First-principles data

Calculations on a (100) slab of cubic barium stannate with r2SCAN+rVV10 yield a γ_surf of 1.42 J/m².
Calculations on Dy2MnPdO6 (P21/c) with Boltzmann equation in r2SCAN+U yield an off-diagonal share of the phonon thermal conductivity at 300 K (Hubbard-corrected r2SCAN) of 7.27 % and a mean phonon Γ/ω (r2SCAN+U, 300 K) of 2.1 %.
Calculations on wurtzite-stannite copper cadmium germanium sulfide (Pmn2_1) with HSEsol yield a volume of 19.4 Å3/atom. Experimentally, it has a volume of 19.85 Å³/atom (diffraction).
With r2SCAN+U, we obtain for GdTiO3 (Pnma) a bulk modulus K of 188 GPa.
Calculations on orthorhombic strontium hafnate (Pnma) with DFT-r2SCAN yield a bulk modulus K of 167 GPa.
With DFT-r2SCAN, we obtain for a (10-11) slab of Ba3Ta2O8 (R-3m) a γ_surf of 0.63 J/m².
With r2SCAN with spin-orbit coupling, we obtain for LaMgSnH (P4/nmm) a signed inversion gap at the r2SCAN level (positive if normal, negative if inverted) of -0.21 eV.
With DFT-r2SCAN, we obtain for LaZnAl (C2/m) a G of 40 GPa and an E of 97 GPa.